In the lab, unstrained MgZn3Te4 (alloy, F-43m) shows a band gap of 2.4 eV (UV-vis-NIR transmittance). With rSCAN, we obtain for MgZn3Te4 [P-43m] (-3% biaxial strain in the (110) plane) a calculated band gap of 1.8 eV.
With HISS, we obtain for trigonal InScAl₆N₈ [P3m1, No. 156] a calculated band gap of 3.3 eV.
With AM05, we obtain for hexagonal Zr₃Ti₃SiAs₂ [P6̄2m, No. 189] a calculated band gap of 0.0 eV.
Calculations on CaSiSeO6 [P312] (on the lattice of CaGeSeO6) with evGW0@PBEsol yield a calculated band gap of 5.4 eV.
Calculations on tetragonal KAlS₂ [I4̄2d, No. 122] with HSE yield a calculated band gap of 4.8 eV.
With r2SCAN+SOC, we obtain for triclinic scandium dioxide [P1̄, No. 2] a calculated band gap of 0.0 eV.
With HSE06+D3, we obtain for rhombohedral GaSF [R3m, No. 160] a calculated band gap of 4.6 eV.
Calculations on Cu4TiTe4 [I-42m] (at 8 GPa) with WC+SOC yield a calculated band gap of 0.7 eV.